Calculated properties

compound	symmetry	system	experimental value	theory	remark	result
monoclinic ordered Zr<sub>0.5</sub>Ti<sub>0.5</sub>Se<sub>2</sub>	P2/m	-	-	PBE+D3(BJ)	-	unit-cell parameter a 5.924 angstrom; b-axis lattice constant 3.613 angstrom; c lattice constant 6.265 angstrom; calculated density 5.634 g/cm^3; average nearest-neighbour interatomic distance 2.586 angstrom; interaxial angle β in the conventional cell 90.09 degrees
cubic Fe	Fm-3m	-	a = 3.59 Å (γ, fcc); Fe (α (bcc), Im-3m): density 7.85 g/cm³	PBEsol	doubtful	unit-cell parameter a 3.405 angstrom; calculated density 9.395 g/cm^3; average nearest-neighbour interatomic distance 2.408 angstrom
hessite (Ag<sub>2</sub>Te)	-	-4.5% biaxial strain in the (010) plane	Ag2Te (monoclinic beta phase, P21/c): a = 8.162, b = 4.467, c = 8.973 Å (P21/c setting, on the paper's own axes); unstrained Ag2Te (P21/c): density 8.35 g/cm³	PBEsol	-	unit-cell parameter a 7.480 angstrom; b-axis lattice constant 4.668 angstrom; c lattice constant 8.580 angstrom; calculated density 9.014 g/cm^3; average nearest-neighbour interatomic distance 2.723 angstrom; min. Ag–1NN distance 2.715 angstrom
MnFeNi	I4mm	-1.5% biaxial strain in the (001) plane	-	PBEsol	doubtful	unit-cell parameter a 2.395 angstrom; c lattice constant 10.73 angstrom; calculated density 9.142 g/cm^3; average nearest-neighbour interatomic distance 2.395 angstrom; min. Ni–1NN distance 2.395 angstrom; longest Ni–neighbour distance in the first coordination sphere 2.481 angstrom
rhombohedral BiRuAl<sub>2</sub>O<sub>6</sub>	R3	at 5 GPa	-	PBEsol	-	unit-cell parameter a 5.158 angstrom; c lattice constant 13.24 angstrom; calculated density 7.512 g/cm^3; average nearest-neighbour interatomic distance 1.924 angstrom; avg. NN distance at the Al site (6 neighbors) 1.922 angstrom
rhombohedral LaAlO<sub>3</sub>	R-3c	+3% biaxial strain in the (11-20) plane	unstrained LaAlO3 (perovskite, R-3c): density 6.532 g/cm³ (from unit-cell volume); unstrained LaAlO3 (pseudocubic, R-3c): a = 3.792 Å (298 K, pseudocubic cell)	PBEsol	-	unit-cell parameter a 5.449 angstrom; c lattice constant 13.44 angstrom; calculated density 6.324 g/cm^3; average nearest-neighbour interatomic distance 2.037 angstrom; min. Al–1NN distance 1.907 angstrom; longest Al–neighbour distance in the first coordination sphere 1.946 angstrom
orthorhombic Ru<sub>3</sub>Ni	Cmc2<sub>1</sub>	-1% uniaxial strain along [001]	-	PBE	-	unit-cell parameter a 8.510 angstrom; b-axis lattice constant 5.343 angstrom; c lattice constant 4.604 angstrom; calculated density 11.48 g/cm^3; average nearest-neighbour interatomic distance 2.616 angstrom; min. Ni–1NN distance 2.623 angstrom
SnGeSc4Te8	C222	+1% biaxial strain in the (001) plane	-	PBE	-	unit-cell parameter a 8.529 angstrom; b-axis lattice constant 11.99 angstrom; c lattice constant 8.390 angstrom; calculated density 5.389 g/cm^3; average nearest-neighbour interatomic distance 2.919 angstrom; min. Ge–1NN distance 2.912 angstrom